DFT results

silicon dioxide (space group C2, No. 5), at 2.5 GPa by HSE06@PBE → theoretical minimum direct energy gap 7.620 eV; vs experimental value: SiO2 (P42/mnm) at ambient pressure: optical gap 8.75 eV (single crystal, 290 K, optical absorption threshold)
Tl2CrMnCl6 (space group P4/mmm), -3% uniaxial strain along [100] by PBE → density of states within about 0.2 eV of the Fermi energy 0.100 states/eV per atom, degree of spin polarisation around EF 91.86 %, largest on-site spin moment 4.333 Bohr magnetons, strain energy Es 4.497 meV atom⁻¹, stress along the uniaxial loading direction (positive for tension) -1.801 GPa
MgAl2HfO6 (space group R32, No. 155) by PBE0@PBE → theoretical bandgap 6.20 eV
Li2TiWF12 (space group R-3m), -3% biaxial strain in the (0001) plane by PBE+D3(BJ) → strain energy Es 6.605 meV atom⁻¹, average in-plane stress (tensile positive) -1.800 GPa
Y3Sc2InN6 (space group Cm, No. 8), -0.75% equibiaxial strain in (010) by PET-OMat-S (machine-learned potential) → cell volume per atom 13.2 Å^3/atom
AlB2-type YB2 (space group P6/mmm) by PBE+rVV10L (remark: without LO-TO splitting) → maximum zone-center phonon frequency (no LO-TO splitting) 609 cm⁻¹
bismuth telluride chloride, two-dimensional structure by HSE06+D3(BJ) (remark: doubtful) → ionisation energy 6.37 eV
Mn2Co3Pd3 (space group P-4m2, No. 115) by MACE-MPA-0 (machine-learned potential) → second-order elastic constant C44 94.32 GPa
Ag3InS2 (space group Ibam) by PBEsol → direction-averaged hole mass mh (harmonic mean) 0.164 mₑ
Ru2PtAg (space group P3m1), +3% biaxial strain in the (0001) plane, other dimensions held by PBEsol → theoretical bandgap 0.00 eV
PbSrNF (space group R3m, No. 160) by GLLB-SC → conduction-band effective mass 0.34 mₑ
PtMg2 (space group Fm-3m, No. 225) by PET-OMat-S (machine-learned potential) → bulk modulus B 74 GPa
Cu4InBi (space group P-6m2), at 12 GPa by TPSS → density of states within about 0.2 eV of the Fermi energy 0.301 states/eV per atom
rock-salt potassium fluoride, uniaxial strain ε = -1% along [001] by PBE+D3(BJ) → theoretical minimum direct energy gap 6.195 eV; vs experimental value: unstrained KF (rocksalt, Fm-3m): band gap 10.7 eV
HgZnPI (space group Pmm2), +2% biaxial strain in the (001) plane by HSE06@PBE → theoretical minimum direct energy gap 2.069 eV
BFN (space group P4/mmm, No. 123), [100]–[001] shear strain: +3.6% by PBE → mean NN distance 2.148 angstrom, shortest bond length from O to its first coordination sphere 1.972 angstrom, largest O–ligand distance in the first coordination shell 2.016 angstrom
ordered Ge1.5Si1.5N4 (space group Imm2, No. 44) by PBEsol → theoretical minimum direct energy gap 2.094 eV
ordered VSe0.5S0.5 (space group C2/m, No. 12) by MACE-MPA-0 (machine-learned potential) → cell volume per atom 15.0 Å^3/atom
ordered BeHg0.5Zn1.5S3 (space group P3m1, No. 156) by r2SCAN → cell volume per atom 18.8 Å^3/atom
W3MoS2Se6 (space group Pm) by PBE (remark: doubtful: it includes the strain energy of another functional's geometry) → ΔHf -0.59 eV atom⁻¹
Hf2SnSiO8 (space group I-4m2) by LAK → cell volume per atom 12.0 Å^3/atom
FeCo2Ni (space group C2/m), -1.5% uniaxial strain along [010] by LDA → net spin moment 1.60 μ_B/atom
NiIBr, two-dimensional structure, ε_biax = +1% in plane by PBEsol → largest on-site spin moment 1.261 Bohr magnetons, strain energy Es 1.419 meV atom⁻¹, mean in-plane 2D stress (positive = tensile) 0.612 N/m
ordered Ba0.5Sr0.5ZrO3 (space group Amm2, No. 38), -1% equibiaxial strain in (001) by rigid-ion Morse (force field) (remark: doubtful) → cell volume per atom 14.4 Å^3/atom
InGaAl4N6 (space group Cm) by HSE06@PBE → theoretical bandgap 3.50 eV
KNiP3O9 (space group R3, No. 146), -1.5% equibiaxial strain in (11-20) by PBE → cell length c 6.979 angstrom, crystal density 2.671 g/cm^3, mean NN distance 1.652 angstrom, shortest bond length from P to its first coordination sphere 1.499 angstrom, largest P–ligand distance in the first coordination shell 1.637 angstrom, ε⊥ (normal to the (11-20) plane) 0.724 %; vs experimental value: unstrained KNiP3O9 (R3): a = 10.076, c = 6.962 Å (diffraction)
ScBi2FeO6 (space group R3), +2% biaxial strain in the (0001) plane by PBE → lattice parameter a 5.830 angstrom, cell length c 14.26 angstrom, crystal density 7.295 g/cm^3, mean NN distance 2.076 angstrom, shortest bond length from Fe to its first coordination sphere 1.991 angstrom, largest Fe–ligand distance in the first coordination shell 2.231 angstrom
Au3Sn (space group P-6m2), at 5 GPa by LDA → density of states within about 0.2 eV of the Fermi energy 0.309 states/eV per atom, average Fermi velocity 11.46 10⁵ m/s
Pb3Ge5S3Se5, two-dimensional structure by HSEsol → theoretical minimum direct energy gap 1.628 eV
SrGeS2 (space group Pmc21, No. 26) by rev-vdW-DF2 → cell volume per atom 23.2 Å^3/atom
indium(III) oxide (space group C2/m, No. 12) by PBE (remark: without LO-TO splitting) → maximum zone-center phonon frequency (no LO-TO splitting) 612 cm⁻¹; vs experimental value: In2O3 (cubic bixbyite, Ia-3): highest zone-centre phonon 628 cm⁻¹ (powder, 300 K, Raman scattering)
TaSnPt2Se8 (space group P2/m, No. 10) by r2SCAN+D3(BJ) → ΔHf -0.48 eV atom⁻¹